Simulation summary

Within DFT (PBE), TaNb5N6 (tantalum niobium nitride) (space group Pmm2) (uniaxial strain ∥ [100]: +2%) is found to have a unit cell dimension a of 3.012 Å, a lattice constant b of 8.622 Å, a unit cell dimension c of 5.080 Å, a density ρ of 9.182 g/cm^3, a mean nearest-neighbor separation of 2.223 Å and a minimum first-shell distance around Ta of 2.215 Å.

Within DFT-LDA, intermetallic CeCu3GaAl (space group P2/m) ((010)-plane biaxial strain: +2.4%) is found to have a unit cell dimension a of 5.110 Å, a lattice constant b of 4.024 Å, a unit cell dimension c of 5.190 Å, a density ρ of 7.514 g/cm^3, a mean nearest-neighbor separation of 2.573 Å and a minimum first-shell distance around Al of 2.516 Å.

CrNbCSi (space group R3m) (pressure: 1.5 GPa) was studied in DFT (PBEsol), where its unit cell dimension a equals 2.961 Å, its unit cell dimension c equals 19.13 Å, its density ρ equals 6.347 g/cm^3, its mean nearest-neighbor separation equals 2.158 Å, its minimum first-shell distance around Cr equals 1.941 Å and its first-shell Cr bond distance (max.) equals 1.941 Å.

Within r2SCAN+D3(BJ), ZnSnO2 (zinc tin oxide) (space group P4mm) (pressure: 2 GPa) is found to have a unit cell dimension a of 3.808 Å, a unit cell dimension c of 4.302 Å, a density ρ of 5.752 g/cm^3, a mean nearest-neighbor separation of 2.044 Å and a ⟨d⟩ from the Zn site to its 4 NNs of 1.994 Å.

Within DFT (PBEsol), WNb2VO8 (tungsten niobium vanadium oxide) (space group Pm) (uniaxial strain ∥ [100]: +1.5%) is found to have a unit cell dimension a of 4.889 Å, a lattice constant b of 2.847 Å, a unit cell dimension c of 9.541 Å, a density ρ of 6.859 g/cm^3, a mean nearest-neighbor separation of 1.972 Å and a minimum first-shell distance around O of 1.908 Å.

ordered Ga0.6Al0.4As0.4Sb0.6 (space group Imm2) was studied in DFT (PBEsol), where its unit cell dimension a equals 4.207 Å, its lattice constant b equals 21.01 Å, its unit cell dimension c equals 5.938 Å, its density ρ equals 4.924 g/cm^3 and its mean nearest-neighbor separation equals 2.522 Å.

2H-WSe2 (space group P63/mmc) was studied in rev-vdW-DF2, where its unit cell dimension a equals 3.302 Å, its unit cell dimension c equals 13.10 Å, its density ρ equals 9.175 g/cm^3, its mean nearest-neighbor separation equals 2.546 Å and its shortest interatomic distance involving W equals 2.546 Å. Measurements on WSe2 (P63/mmc) find a = 3.277, c = 12.947 Å (X-ray diffraction) and a density of 9.2 g/cm³ (hexagonal, 298 K).

Within DFT (PBE), Al3PAs2 (space group P3m1) (uniaxial strain ∥ [11-20]: -3%) is found to have a unit cell dimension a of 4.001 Å, a unit cell dimension c of 19.70 Å, a density ρ of 3.249 g/cm^3, a mean nearest-neighbor separation of 2.418 Å, a minimum first-shell distance around Al of 2.388 Å and a first-shell Al bond distance (max.) of 2.478 Å.

In3AlAs4 (space group R3m) (-1.6% biaxial strain in the (0001) plane) was studied in DFT (PBEsol), where its unit cell dimension a equals 4.166 Å, its unit cell dimension c equals 41.89 Å, its density ρ equals 5.309 g/cm^3, its mean nearest-neighbor separation equals 2.547 Å, its minimum first-shell distance around In equals 2.591 Å and its first-shell In bond distance (max.) equals 2.642 Å.

ordered Sc0.6Al0.4N (space group C2/m) (uniaxial strain ∥ [100]: -0.75%) was studied in DFT (PBEsol), where its unit cell dimension a equals 9.998 Å, its lattice constant b equals 3.049 Å, its unit cell dimension c equals 7.484 Å, its density ρ equals 4.286 g/cm^3, its mean nearest-neighbor separation equals 2.110 Å and its minimum first-shell distance around Al equals 2.079 Å.

Within r2SCAN meta-GGA, InBP2 (space group P-4m2) is found to have a unit cell dimension a of 3.593 Å, a unit cell dimension c of 11.05 Å, a density ρ of 4.366 g/cm^3, a mean nearest-neighbor separation of 2.223 Å, a minimum first-shell distance around In of 2.458 Å and a first-shell In bond distance (max.) of 2.489 Å.

ordered Hf0.5Ti0.5WSi2 (space group Pm) ((001)-plane biaxial strain: +0.5%) was studied in DFT (PBEsol), where its unit cell dimension a equals 4.893 Å, its lattice constant b equals 4.034 Å, its unit cell dimension c equals 6.059 Å, its density ρ equals 9.810 g/cm^3, its mean nearest-neighbor separation equals 2.544 Å and its minimum first-shell distance around Ti equals 2.605 Å.

Within r2SCAN meta-GGA, ordered Hf0.5Ti0.5RuO4 (space group P2/m) (uniaxial strain ∥ [100]: -1.2%) is found to have a unit cell dimension a of 4.567 Å, a lattice constant b of 3.106 Å, a unit cell dimension c of 9.325 Å, a density ρ of 6.986 g/cm^3, a mean nearest-neighbor separation of 1.983 Å and a minimum first-shell distance around Ti of 1.984 Å.

Within DFT (PBEsol), TiTaNb2N4 (titanium tantalum niobium nitride) (space group P4/mmm) (pressure: 4.5 GPa) is found to have a unit cell dimension a of 3.060 Å, a unit cell dimension c of 8.612 Å, a density ρ of 9.694 g/cm^3, a mean nearest-neighbor separation of 2.124 Å, a minimum first-shell distance around N of 2.104 Å and a first-shell N bond distance (max.) of 2.202 Å.

Cu4Cr3NiO8 (copper chromium nickel oxide) (space group C2/m) was studied in PBE+U, where its unit cell dimension a equals 11.40 Å, its lattice constant b equals 5.810 Å, its unit cell dimension c equals 5.386 Å and its angle β between the conventional lattice vectors a and c equals 111.9 °.

Si2P2O (space group Cmc2_1) was studied in DFT (PBEsol), where its unit cell dimension a equals 10.03 Å, its lattice constant b equals 6.184 Å, its unit cell dimension c equals 5.800 Å, its density ρ equals 2.477 g/cm^3 and its mean nearest-neighbor separation equals 1.888 Å.

Ti2Ag (space group I4/mmm) (+3% uniaxial strain along [110]) was studied in DFT-LDA, where its unit cell dimension a equals 2.889 Å, its unit cell dimension c equals 11.60 Å, its density ρ equals 6.991 g/cm^3, its mean nearest-neighbor separation equals 2.751 Å, its minimum first-shell distance around Ti equals 2.714 Å and its mean strain normal to the load axis equals -1.134 %. Experimentally, unstrained Ti2Ag (MoSi2 type (C11b), I4/mmm) has a = 2.96, c = 11.85 Å (converted to the accepted unit cell).

Within DFT (PBEsol), PbCd3Se2Te2 (space group Cm) is found to have a unit cell dimension a of 15.96 Å, a lattice constant b of 4.438 Å, a unit cell dimension c of 7.544 Å, a density ρ of 6.228 g/cm^3, a mean nearest-neighbor separation of 2.715 Å and an angle β between the conventional lattice vectors a and c of 107.2 °.

Hf3ZrTi2N6 (hafnium zirconium titanium nitride) (space group P-1) ((001)-plane biaxial strain: +0.8%) was studied in r2SCAN meta-GGA, where its unit cell dimension a equals 3.177 Å, its lattice constant b equals 5.489 Å, its unit cell dimension c equals 8.292 Å, its density ρ equals 10.00 g/cm^3, its mean nearest-neighbor separation equals 2.207 Å and its minimum first-shell distance around N equals 2.178 Å.

Within DFT (PBE), CsScCl3 (space group P63/mmc) is found to have a unit cell dimension a of 7.650 Å, a unit cell dimension c of 5.995 Å, a density ρ of 3.107 g/cm^3 and a mean nearest-neighbor separation of 2.834 Å. When it is measured, a = 7.35, c = 6.045 Å (2H hexagonal perovskite (CsNiCl3 type)).

Within PBE+U, RbNiNb2O7 (rubidium nickel niobium oxide) (space group Pmc2_1) is found to have a unit cell dimension a of 10.96 Å, a lattice constant b of 5.261 Å and a unit cell dimension c of 5.419 Å.

intermetallic Ta2WMo2 (space group Fmmm) (uniaxial strain ∥ [001]: +1.6%) was studied in DFT (PBEsol), where its unit cell dimension a equals 3.175 Å, its lattice constant b equals 4.521 Å, its unit cell dimension c equals 22.72 Å, its density ρ equals 15.02 g/cm^3, its mean nearest-neighbor separation equals 2.733 Å and its minimum first-shell distance around Mo equals 2.690 Å.

Ba2TiMoO6 (barium titanium molybdenum oxide) (space group P4/mmm) was studied in DFT (PBE), where its unit cell dimension a equals 4.026 Å, its unit cell dimension c equals 8.139 Å, its density ρ equals 6.477 g/cm^3 and its mean nearest-neighbor separation equals 2.176 Å.

GeSi2O6 (space group C2) (-0.5% biaxial strain in the (001) plane) was studied in r2SCAN meta-GGA, where its unit cell dimension a equals 8.607 Å, its lattice constant b equals 4.878 Å, its unit cell dimension c equals 5.505 Å, its density ρ equals 3.230 g/cm^3, its mean nearest-neighbor separation equals 1.630 Å and its minimum first-shell distance around Si equals 1.614 Å.

Within r2SCAN meta-GGA, TiVSi4 (space group F222) (+1% biaxial strain in the (100) plane) is found to have a unit cell dimension a of 4.651 Å, a lattice constant b of 8.172 Å, a unit cell dimension c of 8.490 Å, a density ρ of 4.346 g/cm^3, a mean nearest-neighbor separation of 2.502 Å and a minimum first-shell distance around Si of 2.488 Å.

Within r2SCAN meta-GGA, a two-dimensional (2D) nanosheet of ordered MoS1.5Se0.5 (+1.5% uniaxial strain along the shortest lattice vector) is found to have a unit cell dimension a of 3.265 Å, a lattice constant b of 5.545 Å, a mean nearest-neighbor separation of 2.421 Å, a thickness d from the bottommost to the topmost atom of 3.248 Å, a minimum first-shell distance around Mo of 2.392 Å and a first-shell Mo bond distance (max.) of 2.535 Å.

InGa2AlO6 (space group Cm) (+1% biaxial strain in the (001) plane) was studied in DFT (PBEsol), where its unit cell dimension a equals 12.63 Å, its lattice constant b equals 3.143 Å, its unit cell dimension c equals 5.840 Å, its density ρ equals 5.538 g/cm^3, its mean nearest-neighbor separation equals 1.861 Å and its minimum first-shell distance around In equals 2.091 Å.

Within r2SCAN meta-GGA, Cd3Al2SnO8 (space group Cm) is found to have a unit cell dimension a of 18.06 Å, a lattice constant b of 3.284 Å, a unit cell dimension c of 5.830 Å, a density ρ of 6.177 g/cm^3, a mean nearest-neighbor separation of 1.976 Å and an angle β between the conventional lattice vectors a and c of 97.32 °.

Within PBE+U, KCoSiO4 (space group Cc) is found to have a unit cell dimension a of 5.338 Å, a lattice constant b of 9.156 Å, a unit cell dimension c of 8.918 Å and an angle β between the conventional lattice vectors a and c of 91.40 °.

MnSbO3 (space group R3m) (-2% biaxial strain in the (0001) plane) was studied in DFT (PBEsol), where its unit cell dimension a equals 5.434 Å, its unit cell dimension c equals 7.148 Å, its density ρ equals 6.124 g/cm^3, its mean nearest-neighbor separation equals 1.956 Å, its minimum first-shell distance around Sb equals 2.080 Å and its first-shell Sb bond distance (max.) equals 2.080 Å.

Within DFT (PBEsol), ordered AlP0.5As0.25Sb0.25 (space group Pmm2) is found to have a unit cell dimension a of 4.025 Å, a lattice constant b of 8.061 Å, a unit cell dimension c of 5.682 Å, a density ρ of 3.302 g/cm^3, a mean nearest-neighbor separation of 2.434 Å and a minimum first-shell distance around Al of 2.405 Å.

Ge2HfN4 (space group Cc) was studied in DFT (PBEsol), where its unit cell dimension a equals 6.431 Å, its lattice constant b equals 9.906 Å, its unit cell dimension c equals 5.849 Å, its density ρ equals 7.706 g/cm^3, its mean nearest-neighbor separation equals 1.858 Å and its angle β between the conventional lattice vectors a and c equals 118.5 °.